Formula	Symmetry	System	Theory	Remark	Result	measured
Ba2ZnS3	No. 62	-	PBE	-	lattice constant a 12.17 Å; unit-cell parameter b 4.258 Å; lattice constant c 12.74 Å; mass density 4.389 g/cm³; mean nearest-neighbor separation 2.649 Å; d_min(Zn–first shell) 2.331 Å	a = 12.05, b = 4.21, c = 12.65 Å (diffraction, on the paper's own axes), density = 4.5 g/cm³ (orthorhombic, experimental)
VMnAs	P4/nmm	-	MACE-MPA-0 (machine-learned potential)	-	average volume per atom 13.5 Å³/atom	volume = 14.97 Å³/atom (diffraction)
TiSi	Cmmm	-	PBE	without LO-TO splitting	highest optical phonon frequency at Γ 354 cm-1	-
YScInN3	No. 107	under biaxial strain of -1% in the (100) plane	r2SCAN	-	average volume per atom 12.8 Å³/atom	-
lanthanum copper oxysulfide (LaCuOS)	No. 129	+1.5% biaxial (110) strain at constant perpendicular cell length	PBE	-	calculated energy gap 1.66 eV	unstrained LaCuOS (P4/nmm): band gap = 3.1 eV (298 K)
SrAl2ZrO6	No. 155	-	SevenNet-l3i5 (machine-learned potential)	-	average volume per atom 10.5 Å³/atom	-
EuPbTe2	No. 166	-	PET-OMat-S (machine-learned potential)	-	Hill shear modulus 19.32 GPa; isotropic Young's modulus in the Voigt–Reuss–Hill (VRH) scheme 49.27 GPa; single-crystal elastic constant C11 60.08 GPa; single-crystal elastic constant C12 19.79 GPa; single-crystal elastic constant C13 28.98 GPa; single-crystal elastic constant C33 52.82 GPa	-
Ta5Ge3	I4/mcm	-	rSCAN	-	calculated energy gap 0.00 eV	band gap = 0 eV (α, metallic, no gap)